DFT results

Q: What does DFT (PBEsol) give for theta-TaN (space group P-6m2)?
A: The density of electronic states g(E) within roughly 0.2 eV on either side of the Fermi level is 0.036 states/eV per atom.

Task: estimate the DFT (PBEsol) result for CdAg (space group No. 221).
Answer: density of electronic states g(E) within roughly 0.2 eV on either side of the Fermi level 0.249 states/eV per atom, mean Fermi speed 14.65 10⁵ m/s, isotropic shear modulus μ (Hill approximation) 21.43 GPa, Hill-averaged Young's modulus 60.03 GPa, second-order elastic constant C<sub>11</sub> 103.9 GPa and second-order elastic constant C<sub>12</sub> 98.48 GPa

Q: What does DFT (PBEsol) give for TiMoSi (space group No. 109) (remark: doubtful)?
A: The density of electronic states g(E) within roughly 0.2 eV on either side of the Fermi level is 0.678 states/eV per atom.

Task: estimate the DFT (PBEsol) result for HfC (space group Fm-3m) (on the lattice of TiC).
Answer: density of electronic states g(E) within roughly 0.2 eV on either side of the Fermi level 0.123 states/eV per atom

Task: estimate the optB88-vdW result for HfNb2N3 (space group I4/mmm) (remark: doubtful).
Answer: density of electronic states g(E) within roughly 0.2 eV on either side of the Fermi level 0.409 states/eV per atom

Q: What does DFT (PBEsol) give for W<sub>3</sub>Ag (space group No. 221)?
A: The density of electronic states g(E) within roughly 0.2 eV on either side of the Fermi level is 0.553 states/eV per atom and the mean Fermi speed is 6.330 10⁵ m/s.

Task: estimate the WC result for SrPd<sub>5</sub> (space group No. 191).
Answer: density of electronic states g(E) within roughly 0.2 eV on either side of the Fermi level 0.895 states/eV per atom

Task: estimate the DFT (PBE) result for antiperovskite Ni3CdC (space group Pm-3m).
Answer: density of electronic states g(E) within roughly 0.2 eV on either side of the Fermi level 0.814 states/eV per atom

Task: estimate the DFT-LDA result for gamma titanium aluminide.
Answer: density of electronic states g(E) within roughly 0.2 eV on either side of the Fermi level 0.910 states/eV per atom, mean Fermi speed 3.671 10⁵ m/s, ħω_p (directional average) 5.007 eV, bare in-plane plasma frequency ω<sub>p</sub>,ab 5.179 eV, unscreened plasma frequency along c 4.642 eV and ρ<sub>0λ</sub> averaged over transport directions 8.401 10⁻¹⁶ Ω m²

Task: estimate the DFT (PBEsol) result for NbTi<sub>3</sub>N<sub>4</sub> (space group No. 123) (on the lattice of HfTi3N4).
Answer: density of electronic states g(E) within roughly 0.2 eV on either side of the Fermi level 0.424 states/eV per atom

Task: estimate the DFT-LDA result for AlB2-type yttrium diboride (space group No. 191).
Answer: density of electronic states g(E) within roughly 0.2 eV on either side of the Fermi level 0.334 states/eV per atom and mean Fermi speed 5.898 10⁵ m/s

Q: What does WC give for TiRuCN (space group No. 156) (on the lattice of TiHfCN)?
A: The density of electronic states g(E) within roughly 0.2 eV on either side of the Fermi level is 0.588 states/eV per atom and the mean Fermi speed is 3.157 10⁵ m/s.

Q: What does DFT (PBEsol) give for β-nickel monoaluminide?
A: The density of electronic states g(E) within roughly 0.2 eV on either side of the Fermi level is 0.410 states/eV per atom, the mean Fermi speed is 7.077 10⁵ m/s, the isotropic shear modulus μ (Hill approximation) is 79.35 GPa, the Hill-averaged Young's modulus is 206.6 GPa, the second-order elastic constant C<sub>11</sub> is 224.8 GPa and the second-order elastic constant C<sub>12</sub> is 147.8 GPa.
When it is measured, the shear modulus is 71.5 GPa (B2, 298 K), the Young's modulus is 188 GPa, the C11 is 211.5 GPa (single crystal) and the C12 is 137 GPa.

Task: estimate the DFT (r2SCAN) result for B2 ruthenium aluminide.
Answer: density of electronic states g(E) within roughly 0.2 eV on either side of the Fermi level 0.758 states/eV per atom, mean Fermi speed 5.803 10⁵ m/s, ħω_p (directional average) 8.045 eV and ρ<sub>0λ</sub> averaged over transport directions 5.527 10⁻¹⁶ Ω m²

Task: estimate the DFT (PBE) result for Hf2CN (space group R-3m).
Answer: density of electronic states g(E) within roughly 0.2 eV on either side of the Fermi level 0.222 states/eV per atom and mean Fermi speed 9.170 10⁵ m/s

Q: What does DFT-LDA give for bcc sodium (at 8 GPa)?
A: The density of electronic states g(E) within roughly 0.2 eV on either side of the Fermi level is 0.346 states/eV per atom, the mean Fermi speed is 11.93 10⁵ m/s, the isotropic shear modulus μ (Hill approximation) is 6.30 GPa, the Hill-averaged Young's modulus is 17.82 GPa, the second-order elastic constant C<sub>11</sub> is 37.38 GPa and the second-order elastic constant C<sub>12</sub> is 33.77 GPa.
Experimentally, Na (Im-3m) at ambient pressure has a Young's modulus of 3.9 GPa (polycrystal, 295 K, nanoindentation), a C11 of 7.59 GPa (single crystal, 298 K) and a C12 of 6.2 GPa (300 K). Experimentally, Na (bcc, Im-3m) at ambient pressure has a shear modulus of 2.53 GPa (298 K).

Task: estimate the DFT-LDA result for A15 V<sub>3</sub>Au (space group No. 223).
Answer: density of electronic states g(E) within roughly 0.2 eV on either side of the Fermi level 1.722 states/eV per atom

Task: estimate the DFT (r2SCAN) result for rocksalt zirconium monocarbide (space group No. 225) (-1.5% uniaxial strain along [110]).
Answer: density of electronic states g(E) within roughly 0.2 eV on either side of the Fermi level 0.132 states/eV per atom, ħω_p (directional average) 3.199 eV, ρ<sub>0λ</sub> averaged over transport directions 32.50 10⁻¹⁶ Ω m², strain energy 3.808 meV/atom and σ (uniaxial, tension positive) -6.282 GPa

Task: estimate the DFT (PBEsol) result for L10 PtZn.
Answer: density of electronic states g(E) within roughly 0.2 eV on either side of the Fermi level 0.216 states/eV per atom, mean Fermi speed 11.41 10⁵ m/s, ħω_p (directional average) 7.463 eV, bare in-plane plasma frequency ω<sub>p</sub>,ab 6.700 eV, unscreened plasma frequency along c 8.793 eV and ρ<sub>0λ</sub> averaged over transport directions 10.61 10⁻¹⁶ Ω m²

Q: What does WC give for CaC2-type lanthanum dicarbide (+1.2% biaxial strain in the (001) plane)?
A: The density of electronic states g(E) within roughly 0.2 eV on either side of the Fermi level is 0.336 states/eV per atom, the mean Fermi speed is 7.419 10⁵ m/s, the strain energy is 3.446 meV/atom and the ⟨σ<sub>∥</sub>⟩ (tension positive) is 2.651 GPa.

Q: What does DFT (PBE) give for Nb<sub>3</sub>W<sub>3</sub>Al<sub>2</sub> (space group No. 155)?
A: The density of electronic states g(E) within roughly 0.2 eV on either side of the Fermi level is 0.960 states/eV per atom.

Task: estimate the DFT (r2SCAN) result for AlB2-type ScB2 (space group P6/mmm) (at 1.5 GPa).
Answer: density of electronic states g(E) within roughly 0.2 eV on either side of the Fermi level 0.279 states/eV per atom, mean Fermi speed 6.330 10⁵ m/s, ħω_p (directional average) 5.612 eV, bare in-plane plasma frequency ω<sub>p</sub>,ab 5.738 eV, unscreened plasma frequency along c 5.349 eV and ρ<sub>0λ</sub> averaged over transport directions 10.48 10⁻¹⁶ Ω m²

Task: estimate the DFT-LDA result for 1T-lithium titanium disulfide (space group No. 164) (+0.8% biaxial strain in the (11-20) plane).
Answer: density of electronic states g(E) within roughly 0.2 eV on either side of the Fermi level 0.478 states/eV per atom, mean Fermi speed 3.968 10⁵ m/s, strain energy 0.911 meV/atom and ⟨σ<sub>∥</sub>⟩ (tension positive) 1.316 GPa

Q: What does DFT (PBE) give for Ca<sub>3</sub>GeN (space group No. 221)?
A: The density of electronic states g(E) within roughly 0.2 eV on either side of the Fermi level is 0.758 states/eV per atom.

Task: estimate the DFT (PBEsol) result for PdHg2 (space group P4/mmm).
Answer: density of electronic states g(E) within roughly 0.2 eV on either side of the Fermi level 0.375 states/eV per atom, mean Fermi speed 8.084 10⁵ m/s, isotropic shear modulus μ (Hill approximation) 27.17 GPa, Hill-averaged Young's modulus 73.88 GPa, second-order elastic constant C<sub>11</sub> 140.3 GPa and second-order elastic constant C<sub>12</sub> 29.24 GPa

Task: estimate the DFT (r2SCAN) result for CSi<sub>2</sub> (space group No. 119).
Answer: density of electronic states g(E) within roughly 0.2 eV on either side of the Fermi level 0.196 states/eV per atom

Q: What does r²SCAN+SOC give for TiMo<sub>2</sub>Pt (space group No. 131)?
A: The density of electronic states g(E) within roughly 0.2 eV on either side of the Fermi level is 1.192 states/eV per atom.

Q: What does DFT (PBEsol) give for TaNbN (space group No. 129)?
A: The density of electronic states g(E) within roughly 0.2 eV on either side of the Fermi level is 0.544 states/eV per atom, the isotropic shear modulus μ (Hill approximation) is 121.7 GPa, the Hill-averaged Young's modulus is 318.0 GPa, the second-order elastic constant C<sub>11</sub> is 464.2 GPa, the second-order elastic constant C<sub>12</sub> is 182.2 GPa and the second-order elastic constant C<sub>13</sub> is 187.6 GPa.

Q: What does MS2 give for Ag (space group Im-3m) (remark: doubtful)?
A: The density of electronic states g(E) within roughly 0.2 eV on either side of the Fermi level is 0.277 states/eV per atom.

Task: estimate the DFT (PBE) result for bcc tantalum metal (+2% biaxial strain in the (001) plane).
Answer: density of electronic states g(E) within roughly 0.2 eV on either side of the Fermi level 1.397 states/eV per atom, mean Fermi speed 5.638 10⁵ m/s, ħω_p (directional average) 8.511 eV, bare in-plane plasma frequency ω<sub>p</sub>,ab 8.328 eV, unscreened plasma frequency along c 8.866 eV and ρ<sub>0λ</sub> averaged over transport directions 4.378 10⁻¹⁶ Ω m²
Experimentally, unstrained Ta (Im-3m) has a plasma energy of 6.2 eV and a plasma energy of 7.2 eV (295 K, Drude fit).

Q: What does rSCAN give for ordered Ta<sub>0.5</sub>Nb<sub>0.5</sub>B (space group No. 187) (on the lattice of TaNbC2)?
A: The density of electronic states g(E) within roughly 0.2 eV on either side of the Fermi level is 0.131 states/eV per atom.

Task: estimate the DFT (PBEsol) result for ZrNi<sub>2</sub>Ga (space group No. 225) (on the lattice of TiNi2Ga).
Answer: density of electronic states g(E) within roughly 0.2 eV on either side of the Fermi level 0.739 states/eV per atom, mean Fermi speed 3.395 10⁵ m/s, isotropic shear modulus μ (Hill approximation) 44.32 GPa, Hill-averaged Young's modulus 126.2 GPa, second-order elastic constant C<sub>11</sub> 336.2 GPa and second-order elastic constant C<sub>12</sub> 245.4 GPa